Task: estimate the HSE06 result for orthorhombic TbO(NO3) (Aem2, #39) (remark: 4f levels left out).
Answer: calculated Eg 4.70 eV

Q: What does r²SCANh give for monoclinic CaSn7Nb8O28 (C2, #5)?
A: The V/N is 14.1 Å³ per atom.

Task: estimate the r2SCAN result for tetragonal NbGeSb (P4/nmm, #129).
Answer: line resistivity at 8 nm linewidth and 300 K (square cross-section, r2SCAN) 86.5 uOhm cm

Q: What does r²SCAN0 give for cubic Ca6ZrO8 (Fm-3m, #225)?
A: The heat of formation is -3.34 eV per atom.

Q: What does r2SCAN give for Ru2Pt (I4/mmm)?
A: The heat of formation is -0.02 eV per atom.

Task: estimate the r2SCAN result for trigonal CaAs2O6 (P-31m, #162).
Answer: V/N 11.5 Å³ per atom

Q: What does the study of adsorption in BEEF-vdW (on RPBE's structures) give for the (001) surface of Ti2MoCu (P4/mmm)?
A: The σ(E_ads) of CO from the BEEF-vdW ensemble is 0.21 eV.

Task: estimate the G0W0@r²SCAN result for pyrochlore Ce2Nd2O7 (remark: 4f levels left out).
Answer: calculated difference between the direct and fundamental G0W0 band gaps without excitonic effects 0.14 eV

Task: estimate the r2SCAN result for tetragonal Sc2Sb (P4/nmm, #129) (remark: the magnetic order is undecided).
Answer: net spin moment 0.14 μ_B/atom

Task: estimate the r²SCAN+rVV10 result for tetragonal YNbGe (P4/nmm, #129).
Answer: particle elongation (Gibbs–Wulff construction) 1, flatness of the Wulff construction 1.55, fractional area of the dominant set of symmetry-equivalent faces on the Wulff polyhedron 33 %, surface energy weighted by Wulff facet area fractions 1.665 J m⁻², formation energy ΔEf for a 5 nm crystallite -0.482 eV per atom and sphericity of the equilibrium crystal shape 0.91

Q: What does r²SCAN+U give for the (11-22) surface plane of trigonal KNiIO6 (potassium nickel(IV) periodate) (P312, #149) (no spin)?
A: The IP is 5.49 eV.

Q: What does the study of doping limits (r²SCAN, against HSE06's band edges) give for monoclinic Cu2CdGeTe3S (Cm, #8)?
A: The n-type dopability limit below the conduction-band minimum (CBM) is 0.27 eV, the p-type dopability limit above the valence band edge is -0.10 eV and the max(n-type doping limit below CBM, p-type doping limit above VBM) is 0.27 eV.

Task: estimate the DD-RSH-CAM, as a correction to r²SCAN result for the (010) surface of BeB2C2 (Pmmn) (atoms: as cut).
Answer: depth of the valence band maximum below the vacuum level from DD-RSH-CAM 3.32 eV and depth of the DD-RSH-CAM conduction band minimum below the vacuum level 2.05 eV

Q: What does r2SCAN give for hexagonal YPd3Au2 (P6/mmm, #191)?
A: The net spin moment is 0.00 μ_B/atom.

Q: What does LDA give for hexagonal Re2N (P6_3/mmc, #194)?
A: The V/N is 11.1 Å³ per atom.

Q: What does derived from HSE06, and from the study of doping limits (r²SCAN+rVV10, against HSE06's band edges) give for SrCaSn (Pnma)?
A: The energy span from the hole-doping limit to the electron-doping limit is 2.10 eV.

Q: What does HSE06 give for hexagonal Sc2(SeO3)3 (scandium selenite) (P6_3/m, #176)?
A: The calculated direct band gap is 5.84 eV and the calculated band gap in the presence of spin-orbit coupling is 5.71 eV.

Q: What does HSE06 give for rhombohedral Sc6TeO12 (R-3, #148)?
A: The calculated direct band gap is 5.40 eV and the calculated band gap in the presence of spin-orbit coupling is 5.41 eV.

Task: estimate the HSE06 result for rhombohedral TmBiO3 (R3c, #161) (remark: 4f levels left out).
Answer: calculated direct band gap 4.65 eV and calculated band gap in the presence of spin-orbit coupling 4.16 eV

Q: What does HSE06 give for monoclinic Mg16Cr7N24S (Pm, #6)?
A: The heat of formation is -0.59 eV per atom.

Task: estimate the the study of doping limits (r²SCAN+rVV10, against HSE06's band edges) result for defect chalcopyrite ZnGa2S4 (I-4).
Answer: n-type dopability limit below the conduction-band minimum (CBM) 0.82 eV and p-type dopability limit above the valence band edge 1.10 eV

Q: What does r2SCAN give for a neutral lanthanum vacancy in monoclinic La2Pt4In3 (C2/m, #12)?
A: The total magnetic moment change ΔM upon vacancy formation is 0.00 μ_B.

Q: What does r2SCAN give for LiMgPdSn-type TiFeCoAl(100) (no spin) (remark: may be polar)?
A: The surface energy γ is 3.42 J m⁻².

Task: estimate the r2SCAN result for tetragonal ScPd7Si2 (I4/mmm, #139).
Answer: rigidity modulus 57 GPa and Young's modulus 155 GPa

Task: estimate the HSE06 (on a learned potential's structures, which DFT didn't relax again where its forces were small, with any size correction from that potential's own relaxations, and in HSE06's lattice) result for rhombohedral PbNiF6 (R-3, #148).
Answer: F vacancy migration barrier along the lowest-energy path (HSE06) 0.789 eV

Task: estimate the G0W0 with spin-orbit coupling result for Lu2PdO4 (Cmce).
Answer: calculated Eg 1.95 eV

Task: estimate the r²SCAN+rVV10 result for tetragonal RbLaS4(110) (P4/nbm, #125).
Answer: IP 5.71 eV

Task: estimate the r2SCAN result for orthorhombic Sc3SeS2 (Immm, #71).
Answer: heat of formation -2.00 eV per atom

Task: estimate the PBEsol result for trigonal Pt2Ga3 (P-3m1, #164).
Answer: rigidity modulus 44 GPa and Young's modulus 121 GPa

Q: What does HSE06 give for monoclinic TlZnAsO4 (P2_1, #4)?
A: The calculated direct band gap is 4.90 eV, the calculated band gap in the presence of spin-orbit coupling is 4.63 eV, the density ρ is 5.81 g/cm^3 and the formation energy with respect to competing phases is -32 meV/atom.

When PbMn7O12 (R-3) is measured, the ordered moment is 3.64 μB (for Mn, the largest of three sites' main Fourier components, at 1.5 K, by neutron diffraction, on a powder).
Task: estimate the r2SCAN result for cubic PbMn7O12 (Im-3, #204).
Answer: site magnetic moment (max.) 3.36 μ_B, Js 1.54 T and absolute spin polarisation at the Fermi level 100 %

Q: What does r2SCAN give for tetragonal RhZr7Ge8O32 (I-4, #82)?
A: The density ρ is 6.07 g/cm^3 and the cohesive energy Ec is 6.03 eV per atom.